Computed values

According to PBEsol, fct FePt (at 8 GPa) has a volume of 13.0 Å³ per atom. In the lab, FePt (P4/mmm) at ambient pressure shows a volume of 13.70 Å³/atom (diffraction). According to EAM (force field), the W-Mo-Al-Ni compound W₂Mo₈AlNi (P1̄) has a volume of 15.6 Å³ per atom. According to rev-vdW-DF2, InNbF₈ (indium niobium fluoride) (Amm2) has a volume of 12.7 Å³ per atom. At the r2SCAN level, the Cr-Rh compound Cr₃Rh₄ (I4/mmm) (-1.5% biaxial strain in the (001) plane) shows a volume of 12.6 Å³ per atom.